TaAs (I41md): theory against experiment

Highest zone-center phonon (calculated without LO-TO splitting). Calculations give 250.7 cm⁻¹ with DFT (PBE), 263.5 cm⁻¹ with PET-OMAD-S (machine-learned potential), 262.9 cm⁻¹ with DFT-LDA, 252.2 cm⁻¹ with rev-vdW-DF2, 258.5 cm⁻¹ with DFT (PBEsol), 227.6 cm⁻¹ with SevenNet-0+D3(BJ) (machine-learned potential), 264.9 cm⁻¹ with HSE12s, 258.1 cm⁻¹ with r2SCAN meta-GGA, 234.1 cm⁻¹ with vdW-DF2, 262.4 cm⁻¹ with HSE06 hybrid DFT, 260 cm⁻¹ with AM05, 257.2 cm⁻¹ with MACE-MPA-0 (machine-learned potential), 243.5 cm⁻¹ with SOGGA11 and 254 cm⁻¹ with PET-OMat-S (machine-learned potential). Measurements give 261 cm⁻¹ (at room temperature, by polarised Raman scattering, on a single crystal) and 260.9 cm⁻¹ (non-centrosymmetric body-centred tetragonal, single crystal, 300 K, polarized Raman scattering).

Lattice constant a. Calculations give 3.465 Å with DFT (PBE), 3.441 Å with r2SCAN meta-GGA, 3.432 Å with DFT (PBEsol) and 3.41 Å with DFT-LDA. In the lab it is 3.436 Å, 3.431 Å, 3.437 Å (NbAs type) and 3.435 Å (body-centred tetragonal NbAs type, literature crystal structure determination).

Lattice constant c. Calculations give 11.54 Å with DFT-LDA, 11.6 Å with DFT (PBEsol), 11.75 Å with DFT (PBE) and 11.74 Å with r2SCAN meta-GGA. In the lab it is 11.656 Å (body-centred tetragonal, earlier structural studies), 11.641 Å (body-centered tetragonal) and 11.633 Å (tetragonal I4_1md, 80 K, synchrotron powder XRD).